Tl2CuAuI6 (I4/mmm); HSE06; heat of formation: -0.42 eV/atom
ordered In0.5Al0.5As (P3m1, no. 156); PBEsol; heat of formation: -0.29 eV/atom
CoNi2RuSi8 (R-3m, no. 166), at 12 GPa; PBEsol; density of states within about 0.4 eV of the Fermi energy: 0.242 states/eV per atom
ordered Sn0.5Ge0.5Se (P4/mmm, no. 123); LDA; cell volume per atom: 23.4 Å³ per atom
CSi (P3m1, no. 156); HSE06; calculated E_g: 2.63 eV; vs observed: CSi (6H, P63mc): band gap 3.03 eV (0 K, indirect)
Ag2Cl3Li (Cmmm, no. 65); r2SCAN; cell volume per atom: 20.3 Å³ per atom
RhCuAl3 (I4mm); PBEsol+DMFT; largest screened d-shell local moment in the paramagnetic phase: 0.060 μ_B; max. instantaneous d moment: 1.095 μ_B; effective mass enhancement: 1.037
fluorite CaF2, +1.5% biaxial strain in the (110) plane; MACE-MPA-0 (machine-learned potential); cell volume per atom: 14.3 Å³ per atom; vs observed: unstrained CaF2 (Fm-3m): volume 13.58 Å³/atom (diffraction)